When RuFe₂ZnC (P4/mmm, tetragonal) (at a pressure of 5 GPa) is calculated with r²SCAN, the atomic volume is 11.4 Å³ per atom.

When Nb₄Mn₄Ni₄GaSi₃ (P4̄3m, cubic) is calculated with PBEsol, the atomic volume is 12.5 Å³ per atom.

When Sn₂PtTe₆ (P3̄m1, trigonal) is calculated with rev-vdW-DF2, the atomic volume is 29.0 Å³ per atom.

When Ag₂O (R3̄m, rhombohedral) is calculated with PET-MAD-S 1.6 (machine-learned potential), the atomic volume is 14.2 Å³ per atom. As measured, Ag2O (Pn-3m) has a volume of 17.50 Å³/atom (diffraction).

When double perovskite Ba₂CdWO₆ is calculated with MACE-MPA-0 (machine-learned potential), the atomic volume is 15.4 Å³ per atom.

When La2Zr2O7 (Fd-3m) is calculated with PBEsol, the atomic volume is 14.1 Å³ per atom. Experiment gives it a volume of 14.35 Å³/atom (diffraction).

When Sc₃Ga₂Al₃P₈ (Cmm2, orthorhombic) (+0.8% equibiaxial strain in (001)) is calculated with PET-MAD-S 1.6 (machine-learned potential), the atomic volume is 22.7 Å³ per atom.

When IrCo₂Ni₂ (P4/n, tetragonal) is calculated with MACE-MPA-0 (machine-learned potential), the atomic volume is 11.8 Å³ per atom.

We ran MACE-MPA-0 (machine-learned potential) on CrTa₄ZrB₆ (P2/m, monoclinic) and found that its atomic volume is 11.9 Å³ per atom.

When Ru₃GaC (Pm3̄m, cubic) is calculated with MACE-MPA-0 (machine-learned potential), the atomic volume is 12.9 Å³ per atom.

When Sr₃MoSe₆ (P2₁/c, monoclinic) is calculated with r²SCAN, the atomic volume is 28.4 Å³ per atom.

We ran MACE-MPA-0 (machine-learned potential) on Cr₅B₃ (I4/mcm, tetragonal) (at a pressure of 6 GPa) and found that its atomic volume is 9.0 Å³ per atom. Experimentally, Cr5B3 (I4/mcm) at ambient pressure has a volume of 9.18 Å³/atom (diffraction).